First-principles data

Formula & Symmetry & Case & Theory & Atomic volume [Å³ per atom] & observed \\
\hline
4H-Ag & P63/mmc & - & GFN1-xTB (tight binding) & 18.9 & volume 18.04 Å³/atom (diffraction) \\
WCoSi4 & P4/mmm & - & DFT (PBE) & 14.2 & - \\
GeO2 & C2221 & - & r2SCAN meta-GGA & 16.3 & GeO2 (P42/mnm): volume 9.21 Å³/atom (diffraction) \\
Mg$_{3}$Sb$_{2}$As$_{2}$P$_{2}$ & Cmm2 & +1% [010] uniaxial strain & DFT (PBEsol) & 26.5 & - \\
CsCl-type AlIr & - & under 8 GPa & r2SCAN meta-GGA & 13.0 & - \\
Cu2ZnHfS4 & I-4 & - & DFT (PBEsol) & 19.2 & - \\
Pt$_{3}$FeCo$_{4}$ & I4/mmm & - & PET-OMat-S (machine-learned potential) & 13.0 & - \\
SrO & P63/mmc & started as wurtzite & rigid-ion Morse (force field) & 21.0 & SrO (Fm-3m): volume 17.01 Å³/atom (diffraction) \\